When Nb2Pt2Se5Te3 [No. 156] is calculated with DFT (LDA), the density of states within about 0.4 eV of the Fermi level is 0.514 states/eV per atom.
We ran HSE06@PBE on Mg3ZnO4 [No. 47] and found that its calculated smallest direct gap is 5.419 eV.
When C8H10 [No. 61] ((100) plane strained biaxially by -4.5%, remaining dimensions unchanged) is calculated with PET-OMat-S+D3(BJ) (machine-learned potential) (remark: without LO-TO splitting), the highest zone-center phonon is 3361 cm-1.
We ran DFT-HSE06 on Fe13Ge3 [No. 221] (uniaxial strain ε = +1.5% along [111]) and found that its calculated band gap is 0.00 eV.
When Si3GeC6 [No. 8] (uniaxial strain ε = +2.4% along [100]) is calculated with DFT-r2SCAN, the volume is 10.1 Å³/atom.
We ran DFT-HSE06 on aluminum(II) oxide [No. 44] (at the lattice parameters of GaO) and found that its elastic Debye temperature is 621.0 K.
We ran DFT-r2SCAN on FeCr2S4 [Fd-3m] (+0.5% uniaxial strain along [001]) and found that its density of states within about 0.4 eV of the Fermi level is 0.361 states/eV per atom, its spin polarisation near the Fermi level is 96.17 % and its largest spin moment on one atom is 3.204 μB. When FeCr2S4 (Fd-3m) is measured, the ordered moment is 3.69 μB (for Fe, at 4 K, by neutron diffraction, on a powder).
We ran PET-OMat-S (machine-learned potential) on LaMn2Sn2N [Cmmm] and found that its elastic Debye temperature is 280.3 K.
We ran DFT-PBEsol on AgBC4N4 [P-43m] (+1.6% uniaxial strain along [001]) and found that its energy relative to the unstrained cell is 0.102 meV/atom and its uniaxial stress, positive in tension is 0.116 GPa.
We ran SCAN on Ta5Al [No. 65] (uniaxial strain ε = +2.25% along [010]) and found that its density of states within about 0.2 eV of the Fermi level is 0.940 states/eV per atom.
When Nb4Ag [No. 87] (at the lattice parameters of Mo4Ag) is calculated with rev-vdW-DF2, the density of states within about 0.2 eV of the Fermi level is 0.911 states/eV per atom.
When Ba3SnO5 [No. 215] (at the lattice parameters of Ba3GeO5) is calculated with DFT-r2SCAN, the electron effective mass is 0.46 m_e.
We ran DFT (LDA) on TaNi [No. 221] (remark: doubtful) and found that its mean Fermi velocity is 3.653 10⁵ m/s.
When CuZnHgBSe4 [No. 82] is calculated with DFT-HSE06, the electron effective mass is 0.13 m_e.
We ran MS-B86bl on Ti2FeAuCo2Al2 [No. 115] (remark: not the ground state; doubtful) and found that its density of states within about 0.2 eV of the Fermi level is 0.345 states/eV per atom, its spin polarisation near the Fermi level is 28.87 % and its largest spin moment on one atom is 1.444 μB.
We ran DFT-HSE06 on Hf2TiSiC4 [No. 156] (ordering with P3m1 symmetry, 30% of pairs unlike) and found that its formation energy is -0.24 eV/atom.
When GaAl4P4Bi [R3m] is calculated with PET-OMAD-S (machine-learned potential), the shear modulus (Hill average) is 32.29 GPa, the Young's modulus (Hill average) is 84.11 GPa, the elastic constant C11 is 117.0 GPa, the elastic constant C12 is 53.45 GPa, the elastic constant C13 is 40.28 GPa and the elastic constant C33 is 136.5 GPa.
We ran LDA (VWN) on Rb2CaMgSb2 [No. 115] and found that its electron effective mass is 0.14 m_e.
We ran SOGGA on FePt9Cu2 [No. 123] and found that its density of states within about 0.4 eV of the Fermi level is 0.897 states/eV per atom, its spin polarisation near the Fermi level is -11.59 % and its largest spin moment on one atom is 3.155 μB.
When V2MoSeTe5 [Cm] is calculated with vdW-DF-cx, the density of states within about 0.2 eV of the Fermi level is 0.691 states/eV per atom, the spin polarisation near the Fermi level is -37.77 % and the largest spin moment on one atom is 0.778 μB.
When OsTeSe [No. 10] is calculated with optB88-vdW (remark: doubtful: it includes the strain energy of another functional's geometry), the formation energy is -0.05 eV/atom.
We ran r2SCAN+rVV10 on C5RuSe5 [C2/c] and found that its lattice constant a is 13.61 Å, its lattice constant b is 7.818 Å, its lattice constant c is 11.61 Å, its density is 3.306 g/cm³, its mean distance to the nearest neighbour is 1.704 Å and its β of the conventional cell is 115.3 °.
When AgCu2In4 [No. 166] is calculated with HISS, the calculated band gap is 0.00 eV.
We ran DFT-r2SCAN on Ba4CaO5 [I4/m] (on the lattice of Sr4CaO5) and found that its mean distance to the nearest neighbour is 2.415 Å and its mean distance from the Ba site to its 6 nearest neighbours is 2.607 Å.